LiBeTaO4 (Pnma) by HSE -> computed direct band gap 4.77 eV, computed E<sub>g</sub>^SOC 4.74 eV, ρ 6.43 g/cm^3, E<sub>hull</sub> (compound itself excluded from the hull) 53 meV/atom
rhombohedral WHo<sub>6</sub>N<sub>6</sub>F<sub>6</sub> (R-3) by HSE (remark: 4f levels left out) -> computed direct band gap 2.99 eV
orthorhombic Al<sub>3</sub>AuPt<sub>2</sub>Ti<sub>3</sub>Li<sub>2</sub> (Imm2) by B3LYP -> computed direct band gap 1.83 eV, computed E<sub>g</sub>^SOC 1.77 eV, ρ 7.90 g/cm^3, E<sub>hull</sub> (compound itself excluded from the hull) -10 meV/atom
trigonal GaIn<sub>2</sub>SiS<sub>3</sub> (P-3m1) by HSE06+D3 -> computed direct band gap 1.40 eV, computed E<sub>g</sub>^SOC 1.41 eV, ρ 4.33 g/cm^3, E<sub>hull</sub> (compound itself excluded from the hull) 36 meV/atom
TiGeO4 (Cmmm) by HSE -> computed direct band gap 2.90 eV
tetragonal CuLi<sub>2</sub>NaH<sub>4</sub> (I-42m) by HSE -> computed direct band gap 4.35 eV, ρ 2.16 g/cm^3, E<sub>hull</sub> (compound itself excluded from the hull) 30 meV/atom
tetragonal Ga<sub>3</sub>In<sub>5</sub>Te<sub>20</sub> (I-4) by HSE -> computed direct band gap 1.52 eV, computed E<sub>g</sub>^SOC 1.45 eV
monoclinic InCdCuCs<sub>2</sub>S<sub>4</sub> (Cc) by HSE -> computed direct band gap 2.52 eV
monoclinic Mg<sub>2</sub>AsI<sub>6</sub>Br (C2/m) by HSE -> computed direct band gap 3.22 eV, computed E<sub>g</sub>^SOC 3.04 eV, ρ 4.05 g/cm^3, E<sub>hull</sub> (compound itself excluded from the hull) 27 meV/atom
monoclinic Hg<sub>4</sub>K<sub>3</sub>RbSb<sub>4</sub>Te<sub>10</sub>Se<sub>2</sub> (Pm) by r²SCAN -> computed direct band gap 1.06 eV
monoclinic Ru<sub>4</sub>ThAs<sub>10</sub>P<sub>2</sub> (C2/m) by HSE -> computed direct band gap 0.91 eV
chlorargyrite (silver chloride) by HSE -> computed direct band gap 4.62 eV; vs measured: smallest direct gap = 5.15 eV (single crystal, direct transition at zone centre)
BS (C2/m) by HSE06+D3 -> computed direct band gap 3.32 eV, ρ 2.63 g/cm^3, E<sub>hull</sub> (compound itself excluded from the hull) -86 meV/atom
LiNbO3-type ZnSnO3 (R3c) by HSE -> computed direct band gap 3.15 eV; vs measured: band gap = 3.4 eV
CsYO2 (P63/mmc) by HSE -> computed direct band gap 4.52 eV
triclinic ScYSi<sub>2</sub>O<sub>4</sub>N<sub>2</sub> (P-1) by HSE -> computed direct band gap 5.80 eV, computed E<sub>g</sub>^SOC 5.80 eV
trirutile-type magnesium bismuthate by r²SCANh -> computed direct band gap 0.97 eV, computed E<sub>g</sub>^SOC 1.02 eV, ρ 7.93 g/cm^3, E<sub>hull</sub> (compound itself excluded from the hull) 21 meV/atom; vs measured: band gap = 1.66 eV (trirutile, powder, UV-Vis diffuse reflectance), optical gap = 1.8 eV (diffuse reflectance)
orthorhombic AlGaN<sub>2</sub> (Pmn2<sub>1</sub>) by HSE -> computed direct band gap 4.30 eV
rhombohedral SiBO<sub>3</sub> (R3) by r²SCAN -> computed direct band gap 5.78 eV
cubic BiNa<sub>3</sub>Se<sub>3</sub> (P2<sub>1</sub>3) by HSE -> computed direct band gap 2.62 eV
orthorhombic AlRb<sub>5</sub>O<sub>4</sub> (Pbca) by HSE -> computed direct band gap 2.81 eV
Ca2La(O2)2F3 (Cmcm) by HSE -> computed direct band gap 5.75 eV
tetragonal BiHgSrNa (P4<sub>2</sub>/mmc) by HSE -> computed direct band gap 0.43 eV
tetragonal SnMgAs<sub>2</sub> (P-4m2) by HSE -> computed direct band gap 0.69 eV
tetragonal LiSiBS<sub>4</sub> (I-4) by HSE -> computed direct band gap 3.99 eV
tetragonal Al<sub>2</sub>In<sub>4</sub>AgLi<sub>5</sub>Te<sub>12</sub> (I-4) by HSE -> computed direct band gap 2.25 eV
orthorhombic RbGeF<sub>3</sub> (Pna2<sub>1</sub>) by HSE -> computed direct band gap 5.70 eV
MgTeBr (P2/m) by HSE -> computed direct band gap 1.23 eV, computed E<sub>g</sub>^SOC 1.04 eV
zircon-type lutetium orthovanadate by HSE -> computed direct band gap 4.48 eV, computed E<sub>g</sub>^SOC 4.48 eV; vs measured: band gap = 3.8 eV (single crystal), band gap = 3.79 eV (normal-incidence reflectance maximum)
KGa3Al2SnP6 (P3m1) by HSE -> computed direct band gap 1.68 eV, E<sub>hull</sub> (compound itself excluded from the hull) 19 meV/atom
rhombohedral RuLiO<sub>3</sub> (R3c) by HSE -> computed direct band gap 1.81 eV
monoclinic Hg<sub>2</sub>SiSe<sub>4</sub> (Pc) by HSE -> computed direct band gap 1.69 eV